Simulation summary

With CHGNet 0.3.0 (machine-learned potential), we obtain for Ge-III (remark: doubtful: it relaxed to a cell whose proportions differ from the given one's by over 8%; without LO-TO splitting) a highest optical phonon frequency at Γ of 170 cm-1. When Ge (diamond, Fd-3m) is measured, the highest zone-centre phonon is 300.7 cm⁻¹ (single crystal, 298 K, Raman scattering). Calculations on Ta4Co6RhCu in Cm with PET-OMat-S (machine-learned potential) (remark: without LO-TO splitting) yield a highest optical phonon frequency at Γ of 365 cm-1. Calculations on BaAl4 in I4/mmm, no. 139 with DFT-PBEsol (remark: without LO-TO splitting) yield a highest optical phonon frequency at Γ of 339 cm-1. With DFT-PBEsol, we obtain for hcp Pb (remark: without LO-TO splitting) a highest optical phonon frequency at Γ of 75 cm-1. Calculations on RbLaS2 in R-3m (-2.4% biaxial strain in the (10-10) plane) with DFT (r2SCAN) (remark: without LO-TO splitting) yield a highest optical phonon frequency at Γ of 249 cm-1. Calculations on YScInN3 in I4mm with DFT-PBEsol (remark: without LO-TO splitting) yield a highest optical phonon frequency at Γ of 577 cm-1. Calculations on CsCl-type ScAl (-1.2% biaxial strain in the (001) plane) with DFT (LDA) (remark: doubtful: differences from other cells or methods may come from unequal k-meshes, smearings or other settings; without LO-TO splitting) yield a highest optical phonon frequency at Γ of 299 cm-1. Calculations on BaSr2MgSi2O8 in P-3m1, no. 164 with DFT (r2SCAN) (remark: without LO-TO splitting) yield a highest optical phonon frequency at Γ of 1013 cm-1. With rVV10, we obtain for WO2 in R3m (remark: without LO-TO splitting) a highest optical phonon frequency at Γ of 694 cm-1. Calculations on ReO3 in P6322, no. 182 (+3% biaxial strain in the (0001) plane, other dimensions held) with MACE-MPA-0 (machine-learned potential) (remark: without LO-TO splitting) yield a highest optical phonon frequency at Γ of 793 cm-1. Calculations on GaAs (+3% biaxial strain in the (001) plane) with GFN1-xTB (tight binding) (remark: without LO-TO splitting) yield a highest optical phonon frequency at Γ of 203 cm-1. In experiments on unstrained GaAs (F-43m), the highest zone-centre phonon is 267.5 cm⁻¹ (zone-centre TO phonon). Calculations on LiOsGe2O6 in Fm-3m, no. 225 with DFT-PBE (remark: without LO-TO splitting) yield a highest optical phonon frequency at Γ of 808 cm-1. Calculations on GaAl2N3 in P3m1 (on the lattice of ScAl2N3) with DFT-PBEsol (remark: without LO-TO splitting) yield a highest optical phonon frequency at Γ of 692 cm-1. Calculations on Nb2TiN3 in I4/mmm with DFT-PBEsol (remark: without LO-TO splitting) yield a highest optical phonon frequency at Γ of 594 cm-1. Calculations on NaAgIBr in R3m with DFT-PBE (remark: doubtful; without LO-TO splitting) yield a highest optical phonon frequency at Γ of 182 cm-1. Calculations on SnGeSi2O8 in Immm (at 12 GPa) with DFT-PBEsol (remark: without LO-TO splitting) yield a highest optical phonon frequency at Γ of 937 cm-1.